Computed values

DFT (r2SCAN) gives LaTaN2O [P21/c] a calculated smallest direct gap of 1.854 eV. In experiments on LaTaN2O (alloy, Imma), the band gap is 2.0 eV (optical measurement).
hybrid DFT (HSE06) gives chalcopyrite AgAlS2 [I-42d] (+4.5% shear strain between [110] and [001]) a calculated smallest direct gap of 3.149 eV, an energy relative to the unstrained cell of 3.318 meV/atom and a shear stress of 1.295 GPa. As measured, unstrained AgAlS2 (I-42d) has a band gap of 3.13 eV (single crystal, room-temperature gap).